Computed values

In$_5$CuO$_8$ (space group F-43m) | PBEsol+U | electronic DOS in a window of about ±0.4 eV centered on the Fermi energy: 0.139 states/eV per atom
Ga$_2$NSb (space group P3m1), on the lattice of Ga2NAs | DFT-PBEsol | electronic DOS in a window of about ±0.4 eV centered on the Fermi energy: 0.260 states/eV per atom
MoTe2 (space group P21/m), +4.5% biaxial strain in the (001) plane | DFT (LDA) | electronic DOS in a window of about ±0.4 eV centered on the Fermi energy: 0.448 states/eV per atom
Si5C7 (space group Amm2), at 1.5 GPa | r2SCAN+rVV10 | electronic DOS in a window of about ±0.4 eV centered on the Fermi energy: 0.227 states/eV per atom
CrSSe (space group P3m1) | DFT-PBEsol | electronic DOS in a window of about ±0.4 eV centered on the Fermi energy: 0.570 states/eV per atom | spin polarisation near the Fermi level: 74.65 % | largest single-site spin moment (m$_{max}$): 2.545 μB
HfSi$_5$C$_4$Ge$_2$ (space group Pmm2), +1.6% biaxial strain in the (100) plane | GFN1-xTB (tight binding) | electronic DOS in a window of about ±0.4 eV centered on the Fermi energy: 0.144 states/eV per atom
Al$_8$Cu$_3$Ir (space group C222), +2% biaxial strain in the (001) plane | DFT (r2SCAN) | electronic DOS in a window of about ±0.4 eV centered on the Fermi energy: 0.380 states/eV per atom | average in-plane stress (tensile positive): 3.739 GPa
Ta$_3$Al$_4$C$_6$ (space group R-3m) | PBE+rVV10L | electronic DOS in a window of about ±0.4 eV centered on the Fermi energy: 0.212 states/eV per atom
TaSi$_5$C$_6$ (space group P3m1), +3% biaxial strain in the (0001) plane | DFT (LDA) | electronic DOS in a window of about ±0.4 eV centered on the Fermi energy: 0.174 states/eV per atom
ReMo$_3$S$_8$ (space group P-6m2), +2% uniaxial strain along [11-20] | PBE+D3(BJ) | electronic DOS in a window of about ±0.4 eV centered on the Fermi energy: 0.263 states/eV per atom | strain energy per atom: 3.445 meV/atom | uniaxial normal stress (compression negative): 3.062 GPa
Mo$_3$TiSe$_4$Te$_4$ (space group P3m1), -2% biaxial strain in the (0001) plane | vdW-DF2 | electronic DOS in a window of about ±0.4 eV centered on the Fermi energy: 0.320 states/eV per atom
Mo$_4$HfZrN$_6$ (space group P-3m1) | PW91 | electronic DOS in a window of about ±0.4 eV centered on the Fermi energy: 0.366 states/eV per atom
Ru$_2$Si (space group Pnma), on the lattice of Ni2Si | DFT-PBEsol | electronic DOS in a window of about ±0.4 eV centered on the Fermi energy: 0.586 states/eV per atom
NiPt$_7$GeSi$_7$ (space group Pm), +2.4% uniaxial strain along [010] | DFT-PBE | electronic DOS in a window of about ±0.4 eV centered on the Fermi energy: 0.275 states/eV per atom | strain energy per atom: 3.570 meV/atom | uniaxial normal stress (compression negative): 3.232 GPa
Sn$_7$Ir$_5$ (space group I4mm), -1.5% uniaxial strain along [001] | DFT (LDA) (remark: doubtful) | electronic DOS in a window of about ±0.4 eV centered on the Fermi energy: 0.380 states/eV per atom
HfNbSn2O8 (space group P-4m2) | DFT-PBEsol (remark: doubtful) | electronic DOS in a window of about ±0.4 eV centered on the Fermi energy: 0.246 states/eV per atom
hafnium niobium titanium oxide (HfNbTi2O8) (space group Cmm2) | DFT (LDA) (remark: doubtful) | electronic DOS in a window of about ±0.4 eV centered on the Fermi energy: 0.369 states/eV per atom
Ti$_4$S$_3$Se$_3$Te$_2$ (space group Pm) | LAK (remark: doubtful) | electronic DOS in a window of about ±0.4 eV centered on the Fermi energy: 0.461 states/eV per atom
PdCo$_2$RuSi$_8$ (space group P4/mmm) | LAK | electronic DOS in a window of about ±0.4 eV centered on the Fermi energy: 0.300 states/eV per atom
V$_2$STe$_2$ (space group P3m1), -3.6% biaxial strain in the (0001) plane | DFT-PBE (remark: doubtful) | electronic DOS in a window of about ±0.4 eV centered on the Fermi energy: 0.621 states/eV per atom | largest single-site spin moment (m$_{max}$): 0.885 μB | strain energy per atom: 41.76 meV/atom
Al$_{10}$TiW (space group P312) | WC (remark: doubtful) | electronic DOS in a window of about ±0.4 eV centered on the Fermi energy: 0.469 states/eV per atom
Ti$_2$ZrHfSe$_8$ (space group Pmm2), +2% biaxial strain in the (001) plane | DFT-PBEsol (remark: doubtful: the average over energy may be far from the value at the Fermi level itself, and can even change the other way) | electronic DOS in a window of about ±0.4 eV centered on the Fermi energy: 0.333 states/eV per atom
NiTi$_7$Si$_8$ (space group Pm) | DFT-PBEsol | electronic DOS in a window of about ±0.4 eV centered on the Fermi energy: 0.576 states/eV per atom
SrSiP (space group R3), on the lattice of SrSiAs | AM05 (remark: doubtful: the average over energy may be far from the value at the Fermi level itself, and can even change the other way) | electronic DOS in a window of about ±0.4 eV centered on the Fermi energy: 0.382 states/eV per atom
Cr$_5$TaN$_6$ (space group C2/m) | DFT-PBE | electronic DOS in a window of about ±0.4 eV centered on the Fermi energy: 0.671 states/eV per atom
FeGe$_2$ (space group Fmmm) | DFT-PBE | electronic DOS in a window of about ±0.4 eV centered on the Fermi energy: 0.458 states/eV per atom | largest single-site spin moment (m$_{max}$): 1.450 μB; vs expt.: FeGe2 (I4/mcm): ordered moment = 1.2 μB (for Fe)
NaSnS2 (space group Imma) | DFT-PBEsol | electronic DOS in a window of about ±0.4 eV centered on the Fermi energy: 0.261 states/eV per atom | ΔE vs. R-3m order: -8.773 meV/atom
Ta4Co6RhCu intermetallic (space group Cm) | vdW-DF | electronic DOS in a window of about ±0.4 eV centered on the Fermi energy: 1.279 states/eV per atom | spin polarisation near the Fermi level: -7.56 % | largest single-site spin moment (m$_{max}$): 0.842 μB
Hf3ZrSe3STe4 (space group Cm), +0.8% uniaxial strain along [010] | DFT (LDA) | electronic DOS in a window of about ±0.4 eV centered on the Fermi energy: 0.232 states/eV per atom
Si$_2$CGe (space group Cm), +3% uniaxial strain along [100], other dimensions held | DFT (LDA) | electronic DOS in a window of about ±0.4 eV centered on the Fermi energy: 0.195 states/eV per atom
V$_7$Ta$_3$Ge$_6$ (space group P-62m), +4.5% biaxial strain in the (10-10) plane | DFT-PBE | electronic DOS in a window of about ±0.4 eV centered on the Fermi energy: 0.805 states/eV per atom | strain energy per atom: 59.04 meV/atom | average in-plane stress (tensile positive): 12.64 GPa
Ti2Ta2NbVC6 (space group Amm2), -1.5% uniaxial strain along [001] | optB88-vdW | electronic DOS in a window of about ±0.4 eV centered on the Fermi energy: 0.399 states/eV per atom